First-principles data

When rutile HfO2 (rutile-type starting structure) is calculated with PBE, the volume is 12.8 Å^3/atom. Measurements on HfO2 (P21/c) find a volume of 11.53 Å³/atom (diffraction).